DFT results

Within r2SCAN+D3(BJ), CuAlSn (I4mm, #107) is found to have a calculated band gap of 0.00 eV. CsKNO8Br (I-4m2, #119) (keeping the CsKNO8I lattice) was studied in GGA-PBE (remark: doubtful: the average over energy may be far from the value at the Fermi level itself, and can even change the other way), where its density of states within about 0.4 eV of the Fermi level equals 0.639 states/eV per atom. ZnSnO2 (P4mm) was studied in DFT-LDA, where its calculated band gap equals 1.42 eV. PtGeAs (F-43m, #216) was studied in r²SCAN, where its density of states within about 0.2 eV of the Fermi level equals 0.438 states/eV per atom and its mean Fermi velocity equals 8.035 10⁵ m/s. Within GGA-PBEsol, BaAl2TiO6 (I-42m, #121) is found to have a hole mass (harmonic mean over directions) of 1.106 m_e. Within GGA-PBEsol, TiReS2Te2 (P3m1, #156) is found to have a density of states within about 0.2 eV of the Fermi level of 0.766 states/eV per atom. ordered Cd0.5Hg0.5Se (R3m, #160) was studied in RPBE, where its calculated band gap equals 0.00 eV. ordered AlAs0.75Sb0.25 (Cm, #8) was studied in PET-OMAD-S (machine-learned potential) (remark: without LO-TO splitting), where its highest zone-center phonon frequency equals 356 cm⁻¹. Ti2TaWRu4 (P4/mmm, #123) was studied in PET-OMat-S (machine-learned potential), where its elastic constant C44 equals 81.80 GPa, its Poisson's ratio (Hill average) equals 0.415, its longitudinal speed of sound in a polycrystal equals 4.923 km/s, its transverse speed of sound in a polycrystal equals 1.873 km/s and its elastic Debye temperature equals 255.9 K. Au4InSb (C2, #5) was studied in GGA-PBEsol, where its density equals 13.83 g/cm³, its mean distance to the nearest neighbour equals 2.843 Å, its lattice constant a equals 8.553 Å, its lattice constant b equals 4.953 Å, its lattice constant c equals 6.370 Å and its β of the conventional cell equals 114.2 °. Within GGA-PBEsol, silicon dioxide (Fddd, #70) (biaxial ε∥ = -0.5%, (001) plane) is found to have a lattice constant a of 4.715 Å, a lattice constant b of 9.436 Å, a lattice constant c of 14.89 Å, a density of 2.410 g/cm³, a mean distance to the nearest neighbour of 1.615 Å and a shortest distance from Si to its first shell of neighbours of 1.609 Å. Experiment gives unstrained SiO2 (amorphous, fused quartz glass) a density of 2.2 g/cm³ (293 K). BIBO (BiBO) (-1.6% strain applied along the [001] axis) was studied in HSE, where its calculated smallest direct gap equals 5.761 eV. Hf2Ta5N7 (C2/m) was studied in GGA-PBE, where its density equals 14.61 g/cm³, its mean distance to the nearest neighbour equals 2.201 Å, its lattice constant a equals 10.43 Å, its lattice constant b equals 3.124 Å, its lattice constant c equals 9.524 Å and its β of the conventional cell equals 95.17 °. A free-standing 2D crystal of cobalt bromide (keeping the CoCl2 lattice) was studied in GGA-PBE, where its density of states within about 0.2 eV of the Fermi level equals 1.641 states/eV per atom, its spin polarisation near the Fermi level equals -93.79 % and its largest spin moment on one atom equals 2.437 μB. ordered ZnS0.875Se0.125 (P3m1, #156) was studied in GGA-PBEsol, where its volume equals 19.6 Å³ per atom. ordered HgS0.5Te0.5 (P3m1, #156) was studied in PET-OMat-S (machine-learned potential), where its formation energy equals -0.11 eV per atom. Within HSE06@PBE, Ag6STeCl2 (C2, #5) is found to have a calculated smallest direct gap of 1.411 eV. Within RPBE, C3Si2 (R3m, #160) (remark: doubtful: it includes the strain energy of another functional's geometry) is found to have a formation energy of 0.47 eV per atom. Within GGA-PBEsol, a free-standing 2D crystal of Sb2SeTe2 (uniaxial strain εxx = +0.75%, x ∥ shortest lattice vector) (remark: doubtful) is found to have a hole mass (harmonic mean over directions) of 0.608 m_e. Within HSE06+D3(BJ), ordered Ge0.25Si0.75O2 (Cmmm, #65) (-0.75% strain applied along the [010] axis) is found to have a calculated band gap of 5.66 eV. Ge3Sb2S3Te3 (Cm, #8) (biaxial ε∥ = -1.5%, (100) plane) was studied in GGA-PBEsol, where its volume equals 25.3 Å³ per atom. Within GGA-PBE, ordered ZnSe0.5Te0.5 (P3m1, #156) is found to have a mean electron effective mass of 0.08 electron masses. Within GGA-PBE, fcc elemental silver is found to have a volume of 17.8 Å³ per atom. In the lab, Ag (Fm-3m) shows a volume of 17.06 Å³/atom (diffraction). CdHgZnTe3 (Imm2, #44) was studied in DFT-LDA, where its volume equals 31.5 Å³ per atom.